With DFT (PBEsol), we obtain for SnSi6C7 (space group R3m) (-0.75% [0001] uniaxial strain) a mean transverse strain of 0.087 %.
With PET-OMAD-S (machine-learned potential), we obtain for SnSi3CGe3 (space group Cm) a shear modulus (Hill average) of 41.27 GPa and a Young's modulus (Hill average) of 105.9 GPa.
Calculations on La3Mo2N3O4 (space group Immm) with PET-OMAD-S (machine-learned potential) yield a lowest optical phonon at the zone centre (negative if imaginary) of -46.19 cm⁻¹.
Calculations on Na6Cl5I (space group Cmmm) (+0.5% biaxial strain in the (001) plane) with DFT (PBEsol) yield a lattice constant a of 5.821 Å, a lattice constant b of 17.25 Å, a lattice constant c of 5.772 Å, a density of 2.533 g/cm³, a mean distance to the nearest neighbour of 2.805 Å and a shortest distance from I to its first shell of neighbours of 2.886 Å.
When NiCl2 (R-3m) is measured, the density is 3.55 g/cm³ (hexagonal, 298 K) and a = 3.47 Å. Calculations on CdCl2-type NiCl2 (space group R-3m) with rev-vdW-DF2 yield a density of 3.695 g/cm³, a mean distance to the nearest neighbour of 2.384 Å, a lattice constant a of 3.449 Å, a lattice constant c of 16.96 Å and a mean distance from the Cl site to its 3 nearest neighbours of 2.384 Å.
With DFT (PBE), we obtain for SrPbHfTiO6 (space group Pmmm) a volume of 13 Å³/atom.
With PET-MAD-S 1.6 (machine-learned potential), we obtain for LiMgIn2 (space group F-43m) a volume of 22 Å³/atom.
Measurements on unstrained AgTaO3 (R3c) find a volume of 12.10 Å³/atom (diffraction). Calculations on pyrochlore silver tantalate (+2.4% isotropic strain within the (110) plane) with DFT (r2SCAN) yield a volume of 15 Å³/atom.